Simulation summary

optB88-vdW predicts that HfZrSiGeO8 in I-4m2 has a volume per atom of 11.6 Å^3/atom.
r²SCAN predicts that the (010) surface of BaIr2In5 in Immm (11.8 Å film) has a surface formation energy of 0.84 J/m2.
GGA-PBEsol predicts that antifluorite dipotassium hexabromorhenate in Fm3̄m, #225 (remark: not the ground state) has a volume per atom of 30.6 Å^3/atom. Experiment gives K2ReBr6 (Fm-3m) a volume of 31.65 Å³/atom (diffraction).
r²SCAN gives neutral antisite indium on the hafnium sublattice in HfAuIn in I4/mmm, #139 (supercell size: 30 atoms) an electronic density of states near the Fermi level (within about 0.4 eV) of 0.346 states/eV per atom.
GGA-PBEsol gives MgHg₃Te₄(112̄0) in R3m, #160 (film thickness 6.9 Å) an electron affinity χ of 4.01 eV.
GGA-PBEsol gives the (101) surface of HfTa4Nb5 in P4/mmm (12.9 Å film) a workfunction of 3.83 eV.
HSE predicts that Zn₃S₂Te(101̄0) in P6₃mc, #186 (film thickness 3.4 Å) has an ionization potential of 5.34 eV.
r²SCAN+SOC predicts that an aluminum-on-indium substitution (12-fold site) in Sc₃Rh₂In₄ in P6̄, #174 (on 1 of 12 sublattice sites) (remark: doubtful: it includes the strain energy of another functional's geometry) has an energy of substitution of -0.29 eV.
HSE gives a (100) surface slab of Pt₂Al (~11 Å thick) a calculated bandgap energy of 0.00 eV.
optB88-vdW gives Mg₈Au₃Sn₂ in Cmmm, #65 an electronic density of states near the Fermi level (within about 0.4 eV) of 0.289 states/eV per atom.
HSE06+D3(BJ) gives a tellurium-on-sulfur substitution (site 2 of 2) in 4H-stannic sulfide (on 1 of 16 sublattice sites) a calculated largest spacing between adjacent energy levels near the Fermi level of 1.291 eV and a calculated HOMO-LUMO gap of 1.291 eV. Measurements on undoped SnS2 (4-layer polytype, P63mc) find a band gap of 2.22 eV (optical absorption).
rVV10 gives a freestanding sheet of CaMgSbI in R3̄m, #166 (2L) an ionization potential of 5.25 eV.
GGA-PBEsol gives B2 ruthenium monoaluminide a calculated bandgap energy of 0.00 eV. Experimentally, it has a band gap of 0 eV (metallic, no gap).
DFT-LDA predicts that a lead-on-chromium substitution in A15 Cr₃Ge (on 1 of 24 sublattice sites) (remark: doubtful: it includes the strain energy of another functional's geometry) has an energy of substitution of 5.23 eV.
vdW-DF2 predicts that a freestanding sheet of Y₂GeCl₂ in R3̄m, #166 (3L) has an ionization potential of 4.77 eV.
TASK predicts that KNa₂P(100) in Pmmn, #59 (film thickness 14.7 Å) has an ionization potential of 2.82 eV.
PBEsol+DMFT gives Ba₂Nb₅O₉ in P4/mmm, #123 a max. long-lived d moment (PM state) of 0.152 μ_B and a largest instantaneous d-shell moment m_inst of 1.551 μ_B.
GGA-PBEsol predicts that RaNa₂SiS₄ in I4̄2m, #121 has a calculated density of 3.594 g cm⁻³, an average nearest-neighbor distance of 2.429 Å and an avg. distance from Na to its 2 NNs of 2.715 Å.
GGA-PBEsol predicts that a neutral hydrogen interstitial defect in La₉ScSn₂ in P4/mmm, #123 (24-atom simulation cell, with respect to the elemental phases) has an E_form of -0.91 eV.
TASK gives Mo₄CoGaS₈ in F4̄3m, #216 a magnetization M of 0.14 μB per atom.
DD-RSH-CAM gives a strontium-on-potassium substitution (site 1 of 2) in K₂TlAsCl₆ in R3, #146 (on 1 of 6 sublattice sites) a total magnetization of the cell of 1 μ_B and a maximum site-projected spin moment of 0.454 μ_B.
GGA-PBEsol predicts that Pd₃NiZn₂ in Cmmm, #65 has an incompressibility of 180 GPa.
r²SCAN+rVV10 predicts that a neutral chromium-site vacancy in HCrO₂ in Cc, #9 (32-atom simulation cell, with respect to the elemental phases) has an E_form of 6.46 eV.
HSE predicts that a neutral nitrogen-site vacancy (site 2 of 3) in Ga₂NP in Cm, #8 (24-atom simulation cell, with respect to the elemental phases) (remark: doubtful: it includes the strain energy of another functional's geometry) has an E_form of 2.41 eV.
rSCAN gives Heusler Co₂MnGa(110) (film thickness 4.0 Å) (remark: doubtful: it includes the strain energy of another functional's geometry) a surface formation energy of 2.12 J/m2.
r²SCAN+rVV10 gives gallium(III) antimonide (GaSb) in I4̄m2, #119 (remark: doubtful: it includes the strain energy of another functional's geometry) a ΔE_f of 0.06 eV atom⁻¹. When GaSb (F-43m) is measured, the formation enthalpy is -41.9 kJ/mol.
r²SCAN+D3(BJ) predicts that RbLuO₂(112̄0) in P6₃/mmc, #194 (film thickness 5.1 Å) has an ionization potential of 2.98 eV.
B3PW91 gives neutral antisite aluminum on the selenium sublattice (site 3 of 8) in InGa₂AlSe₄ in P3m1, #156 (supercell size: 48 atoms) a calculated HOMO-LUMO gap of 0.000 eV.
DFT-LDA predicts that UNi₂P₂(100) in I4/mmm, #139 (film thickness 3.7 Å) has a magnetization M of 0.50 μB per atom.
r²SCAN predicts that NiAlGe(110) in F4̄3m, #216 (film thickness 7.9 Å) has an average nearest-neighbor distance of 2.389 Å, a geometric slab thickness excluding atomic radii of 6.011 Å and a minimum nearest-neighbour distance of 2.359 Å.
GGA-PBEsol gives a neutral nitrogen-site vacancy in Zr₄InN₂ in Cmcm, #63 (28-atom simulation cell, with respect to the elemental phases) (remark: doubtful: it relaxed to a cell whose proportions differ from the given one's by over 8%) an E_form of 4.36 eV.
GGA-PBEsol gives Ca₃Ag₂ in P4/mbm, #127 an electronic density of states near the Fermi level (within about 0.2 eV) of 0.754 states/eV per atom.